DFT-PBEsol predicts that tantalum(V) oxide (Ta2O5) (space group I4/mmm) has a volume of 18.8 Å³/atom. Experimentally, Ta2O5 (Pmmm) has a volume of 12.73 Å³/atom (diffraction).

PET-OMat-S (machine-learned potential) predicts that Ge2Ga2S5 (space group P-3m1) (remark: doubtful: it includes the strain energy of another functional's geometry) has a ΔH_f of -0.37 eV atom⁻¹.

DFT-PBE gives chalcopyrite CuInSe2 (space group I-42d) (-2% uniaxial strain along [001]) (remark: doubtful) an avg. transverse strain ε_T of 0.849 %.

PBE+D3 predicts that MgZnO2 (space group Cmmm) (biaxial ε_∥ = -0.8%, (001) plane) has a frequency of the lowest Γ-point optical mode (negative values denote imaginary frequencies) of 71.58 1/cm.

DFT-PBE predicts that Pt2Ni2Ga3Al3 (space group Pm) (+3% biaxial strain in the (001) plane) has a density of states within about 0.2 eV of the Fermi energy of 0.237 states/eV per atom, a total energy per atom referenced to zero strain of 19.84 meV atom⁻¹ and an average of the two in-plane principal stresses (tension taken as positive) of 6.631 GPa.

PET-OMat-S (machine-learned potential) predicts that manganese dioxide (MnO2) (space group P42nm) ([110] axis strained uniaxially by +1%) has a volume of 9.8 Å³/atom. In experiments on unstrained MnO2 (P42/mnm), the volume is 9.21 Å³/atom (diffraction).

DFT (LDA) predicts that InAlPSb (space group Pmm2) ([001] axis strained uniaxially by -2%) has a total energy per atom referenced to zero strain of 1.875 meV atom⁻¹ and an applied uniaxial stress (σ > 0 for tension) of -1.111 GPa.

DFT-PBEsol gives β-silicon nitride (space group P63/m) (biaxial ε_∥ = -1.6%, (0001) plane) a calculated E_g^dir of 4.197 eV. Experiment gives unstrained Si3N4 (c (cubic), Fd-3m) a band gap of 4.8 eV.

revTPSS predicts that 413 MAX phase Ti4AlN3 (biaxial ε_∥ = -1%, (0001) plane) has a calculated VBM–CBM gap of 0.00 eV. When unstrained Ti4AlN3 (P63/mmc) is measured, the band gap is 0 eV (a metal, no gap).

rigid-ion Morse (force field) predicts that MgZn3O4 (space group Pmm2) (biaxial ε_∥ = -3%, (001) plane) has a volume of 11.6 Å³/atom.

PET-MAD-S 1.6 (machine-learned potential) predicts that Y3Pt2Ga9 (space group Immm) (biaxial ε_∥ = +0.5%, (100) plane) has a total energy per atom referenced to zero strain of 0.478 meV atom⁻¹ and an average of the two in-plane principal stresses (tension taken as positive) of 0.827 GPa.

r2SCAN+rVV10 predicts that CsCl-type CoFe (pressure: 4.5 GPa) has a calculated VBM–CBM gap of 0.00 eV. Experiment gives CoFe (phase not stated) at ambient pressure a band gap of 0 eV (metallic, no gap).